We ran DFT (PBE) on purple plague (AuAl2) in Fm-3m (at 1.5 gigapascals) and found that its density of states within about 0.2 eV of the Fermi level is 0.303 states/eV per atom and its mean Fermi velocity is 11.00 10⁵ m/s.

We ran DFT (LDA) on NbSiC2 in P3m1 (uniaxially strained by +2.4% along [0001]) and found that its density of states within about 0.4 eV of the Fermi level is 0.241 states/eV per atom.

We ran DFT (PBEsol) on Ba5Si3 in I4/mcm and found that its density of states within about 0.4 eV of the Fermi level is 0.651 states/eV per atom.

We ran MEAM (force field) on Co5Pd3 in P-6m2 (-0.5% uniaxial strain along [0001]) and found that its energy relative to the unstrained cell is 0.251 meV/atom and its uniaxial stress, positive in tension is -1.278 GPa.

We ran MACE-MPA-0 (machine-learned potential) on TiTaNbCo9 in P4mm (remark: without LO-TO splitting) and found that its top optical phonon is 272 cm⁻¹.

When GaIn3O6 in Pm (+3% uniaxial strain along [100]) is calculated with DFT (PBEsol), the lattice constant a is 6.090 Å, the lattice constant b is 3.352 Å, the lattice constant c is 6.488 Å, the density is 6.734 g/cm³, the mean distance to the nearest neighbour is 2.038 Å and the shortest distance from O to its first shell of neighbours is 1.877 Å.

We ran PBE+D3(BJ) on CsCdBr3 in P63/mmc (-1% uniaxial strain along [11-20]) and found that its energy relative to the unstrained cell is 0.288 meV/atom and its uniaxial stress, positive in tension is -0.287 GPa.

We ran DFT (PBEsol) on Al2PAs in R3m and found that its density is 3.057 g/cm³ and its mean distance to the nearest neighbour is 2.395 Å.

We ran HSE06+D3(BJ) on Bi8Se9 in R-3m and found that its theoretical band gap is 0.0 eV.

We ran revPBE on aluminum nitride and found that its volume is 11 Å³ per atom. Experimentally, AlN (P63mc) has a volume of 10.43 Å³/atom (diffraction).

We ran DFT (r2SCAN) on lead zirconate in Cmcm (uniaxially strained by +1.6% along [100]) and found that its energy relative to the unstrained cell is 2.448 meV/atom and its uniaxial stress, positive in tension is 3.638 GPa.

We ran DFT (PBE) on In3Ga3P5As in P3m1 (applied [1-100]–[0001] shear of +4.5%) and found that its mean distance to the nearest neighbour is 2.459 Å, its shortest distance from In to its first shell of neighbours is 2.526 Å and its longest distance from In to its first shell of neighbours is 2.651 Å.

When MoRu2Al in Fm-3m (lattice fixed to that of TaRu2Al) is calculated with DFT (PBE), the lowest optical phonon at the zone centre (negative if imaginary) is 118.7 cm⁻¹.

We ran PET-OMAD-S (machine-learned potential) on cubic tantalum carbide (remark: without LO-TO splitting) and found that its top optical phonon is 563 cm⁻¹.

When Ce2BiO2 in I4/mmm (under biaxial strain of +3% in the (100) plane) is calculated with DFT (PBEsol) (remark: doubtful), the density of states within about 0.2 eV of the Fermi level is 2.181 states/eV per atom.

We ran DFT (r2SCAN) on strontium stannate in Imma and found that its volume is 13 Å³ per atom. When SrSnO3 (Pnma) is measured, the volume is 13.07 Å³/atom (diffraction).